DFT results

Task: estimate the r2SCAN+rVV10 result for GeNb3C3Sn (space group Pmm2).
Answer: cell volume per atom 17 Å^3/atom

Q: What does GGA-PBEsol give for Zr2LiAu (space group P4/mmm)?
A: The cell volume per atom is 18 Å^3/atom.

Task: estimate the DFT-LDA result for MgNbSb (space group P4/nmm).
Answer: cell volume per atom 21 Å^3/atom

Task: estimate the HSE result for La2CuGaAl6 (space group P4mm).
Answer: cell volume per atom 20 Å^3/atom

Q: What does SCAN+rVV10 give for RuCu3 (space group Pm-3m)?
A: The cell volume per atom is 12 Å^3/atom.

Task: estimate the MACE-MPA-0 (machine-learned potential) result for NbMoVCrC2 (space group P4mm).
Answer: cell volume per atom 12 Å^3/atom

Q: What does r2SCAN+SOC give for HfZrRu2P2 (space group P-4m2)?
A: The cell volume per atom is 18 Å^3/atom.

Q: What does HSE give for LiAg3HfSe4 (space group P-43m)?
A: The cell volume per atom is 27 Å^3/atom.

Task: estimate the GGA-PBEsol result for CdHe2SnF6 (space group Fm-3m).
Answer: cell volume per atom 15 Å^3/atom

Q: What does GGA-PBEsol give for Na2InGaSe4 (space group I-4)?
A: The cell volume per atom is 28 Å^3/atom.

Q: What does GGA-PBEsol give for lead hafnium oxide (space group R3m) (-0.75% biaxial strain in the (0001) plane)?
A: The cell volume per atom is 14 Å^3/atom.
When unstrained PbHfO3 (Pbam) is measured, the volume is 13.97 Å³/atom (diffraction).

Task: estimate the MS2 result for Ti2TaB6 (space group P6/mmm).
Answer: cell volume per atom 9 Å^3/atom

Task: estimate the vdW-DF3-opt1 result for aluminium diboride (space group P6/mmm).
Answer: cell volume per atom 8 Å^3/atom

Q: What does rev-vdW-DF2 give for SrLi2S2 (space group P-3m1)?
A: The cell volume per atom is 20 Å^3/atom.

Q: What does rVV10 give for Sb2S2Te (space group R3m)?
A: The cell volume per atom is 28 Å^3/atom.

Q: What does GGA-PBEsol give for InGa3As4 (space group R3m)?
A: The cell volume per atom is 24 Å^3/atom.

Q: What does GGA-PBEsol give for SnTeSe (space group Pmn2_1)?
A: The cell volume per atom is 30 Å^3/atom.

Task: estimate the r²SCAN result for CdMoN2 (space group P63/mmc).
Answer: cell volume per atom 11 Å^3/atom

Q: What does GGA-PBEsol give for Sr4As2ClBr (space group P2/m) (+1% biaxial strain in the (100) plane)?
A: The cell volume per atom is 31 Å^3/atom.

Q: What does r²SCAN give for CdCo2P2 (space group I4/mmm) (+1.5% biaxial strain in the (100) plane)?
A: The cell volume per atom is 13 Å^3/atom.

Task: estimate the r²SCAN result for SmAg2In (space group I4/mmm).
Answer: cell volume per atom 23 Å^3/atom
As measured, SmAg2In (Fm-3m) has a volume of 21.45 Å³/atom (diffraction).

Q: What does r²SCAN give for SrAuCuSi2 (space group F222)?
A: The cell volume per atom is 19 Å^3/atom.

Q: What does HSE give for Ca2Al3InO8 (space group Pm)?
A: The cell volume per atom is 11 Å^3/atom.

Q: What does GGA-PBEsol give for Rb2AsPS4 (space group P1)?
A: The cell volume per atom is 31 Å^3/atom.